DFT results

At the DFT-LDA level, a RuCoAl$_{2}$(100) slab in P2$_{1}$ (slab thickness = 9.3 Å) shows a near-Fermi-level density of states (DOS, window half-width ≈ 0.2 eV) of 1.232 states/eV per atom. According to r2SCAN meta-GGA, InSc$_{3}$O$_{6}$ in R3 has a c$_{44}$ of 83.70 GPa, a highest Γ-point phonon frequency of the simulation cell of 642.2 1/cm, a Poisson's ratio ν$_{H}$ in the Hill approximation of 0.308, a polycrystalline longitudinal elastic wave velocity v$_{l}$ of 7.847 km/s, a polycrystalline transverse sound velocity of 4.134 km/s and a Debye temperature Θ$_{D}$ from the average sound velocity of 601.9 K. According to MACE-MPA-0 (machine-learned potential), MgZnSi$_{2}$O$_{6}$ in C2/c has a bulk modulus of 93 GPa. At the DFT (PBEsol) level, neutral interstitial S in MgZn$_{2}$S$_{3}$ in P3m1 (24-atom supercell) shows a largest host-atom relaxation distance of 0.936 Å. At the MS2 level, Se substituting for S (site 1 of 3) in Pb$_{3}$Sn$_{2}$S$_{5}$ in C2/m (1 of 15 replaced) (remark: doubtful: it includes the strain energy of another functional's geometry) shows a substitution energy E$_{sub}$ of -0.2 eV. At the DFT (PBE) level, Be$_{5}$ZnO$_{6}$ in P31m shows a highest Γ-point phonon frequency of the simulation cell of 811.3 1/cm and a mixing enthalpy with respect to P63mc BeO and P63mc ZnO of 42.75 meV/atom. According to DFT (PBEsol), a CaSn(010) slab in Cmcm (slab thickness = 16.9 Å) (remark: doubtful: it includes the strain energy of another functional's geometry) has a surface energy σ of 0.4 J m⁻². At the r2SCAN meta-GGA level, a sheet of Mo2SSe2Te in P21/m (2 layers) shows an electron effective mass of 0.63 m_e. According to SevenNet-0 (machine-learned potential), the (001) surface of rutile VO2 in P42/mnm (4.2 Å film) has a surface energy σ of 1.4 J m⁻². At the rigid-ion Morse (force field) level, BaSr4O5 in Immm (remark: without LO-TO splitting) shows a top zone-centre optical mode of 458 1/cm. At the DFT (PBE) level, a neutral N interstitial in YScGaN3 in P3m1 (24-atom cell) (remark: doubtful) shows a M$_{tot}$ per cell of 0.370 Bohr magnetons and a maximum spin magnetic moment on a single atom of 0.067 Bohr magnetons. According to DFT (PBEsol), Ni$_{6}$PSn$_{2}$ in P$\bar{6}$2m has a calculated energy band gap of 0.0 eV. At the SCAN level, HfTaNb$_{2}$C$_{4}$ in P4/mmm (remark: doubtful) shows a near-Fermi-level density of states (DOS, window half-width ≈ 0.4 eV) of 0.316 states/eV per atom. At the DFT (PBE) level, a neutral Si vacancy (next to 1 Nb and 3 Te) in ScSi$_{2}$NbTe$_{8}$ in Cm (36-atom supercell) shows a calculated gap between the highest occupied and lowest unoccupied levels of 0.000 eV. According to HSE06 hybrid DFT, YScAlN3 in P3m1 has a calculated largest spacing between adjacent energy levels near the Fermi level of 1.274 eV and a calculated gap between the highest occupied and lowest unoccupied levels of 1.274 eV. According to r2SCAN meta-GGA, a ZrTiC$_{2}$(11$\bar{2}$0) slab in R$\bar{3}$m (slab thickness = 6.4 Å) (remark: doubtful: it includes the strain energy of another functional's geometry) has a surface energy σ of 3.3 J m⁻². At the MACE-MPA-0+D3(BJ) (machine-learned potential) level, YCl$_{3}$ in C2/m shows a mean atomic volume of 30 Å³/atom. As measured, it has a volume of 31.05 Å³/atom (diffraction). According to DFT (PBEsol), O substituting for N (next to 3 In and 3 Sc) in Sc2InN3 in P-3m1 (1 in 12) has a substitution energy E$_{sub}$ of -2.5 eV. According to PET-MAD-S 1.6 (machine-learned potential), Zn substituting for Ga in InGaTe2 in R-3m (1 in 7) has a substitution energy E$_{sub}$ of -0.2 eV. At the WC level, In substituting for Hf in a sheet of HfTiS$_{2}$Se$_{2}$ (with 25% indium) shows a near-Fermi-level density of states (DOS, window half-width ≈ 0.4 eV) of 0.172 states/eV per atom. According to DFT (PBE), S substituting for N in AlN in F$\bar{4}$3m (1 of 27 replaced) has an a of 4.437 Å, a mean dopant–neighbour distance over the 4 closest atoms of 2.220 Å and a relative change in volume per atom of 2.299 %. At the DFT-LDA level, an YSc(11$\bar{2}$0) slab in P$\bar{6}$m2 (slab thickness = 6.9 Å) (remark: doubtful: it includes the strain energy of another functional's geometry) shows a surface energy σ of 1.2 J m⁻². At the DFT (PBEsol) level, V$_{2}$FeCoPd$_{6}$Ni$_{6}$ in I$\bar{4}$2m shows a calculated energy band gap of 0.0 eV. At the DFT (PBEsol) level, a ZrCuSi$_{2}$(100) slab in P4/nmm (slab thickness = 3.7 Å) shows an electron work function of 4.7 eV. According to HSE06@PBE, an orthorhombic MgGeN$_{2}$(100) slab (slab thickness = 13.7 Å) has a calculated energy band gap of 2.7 eV. Measurements on MgGeN2 (Pna21) find a band gap of 4.28 eV (film, optical transmittance). According to r2SCAN meta-GGA, a TiTaSiGe(100) slab in Pmmn (slab thickness = 5.4 Å) has an electron work function of 4.2 eV. At the PBE+D3 level, the (10-10) surface of wurtzite CdS in P63mc (7.3 Å film) shows an electron affinity χ of 4.4 eV. Measurements on CdS (P63mc) find an electron affinity of 4.5 eV (n-type). At the DFT (PBE) level, MgZn3O4 in I-42m shows an a of 4.621 Å and a cell parameter along the c axis of 9.236 Å. At the PBE+D3(BJ) level, LaZrBr2 in R3m shows a near-Fermi-level density of states (DOS, window half-width ≈ 0.2 eV) of 1.123 states/eV per atom and an average v$_{F}$ of 1.003 10⁵ m/s. At the DFT (PBE) level, SrCaSn$_{2}$O$_{6}$ in I$\bar{4}$2m shows a theoretical density of 5.723 g cm⁻³, a nearest-neighbor distance averaged over all atoms of 2.170 Å, an a of 5.681 Å, a cell parameter along the c axis of 8.291 Å and a mean separation ⟨d⟩ between tin and its 6 closest neighbors of 2.078 Å. According to MACE-MPA-0 (machine-learned potential), Na substituting for K in elpasolite Rb2KGaF6 in Fm-3m (1 in 4) has a substitution energy E$_{sub}$ of 0.1 eV. At the r2SCAN meta-GGA level, a TaW$_{6}$(010) slab in Fmmm (slab thickness = 11.2 Å) shows a surface energy σ of 3.4 J m⁻².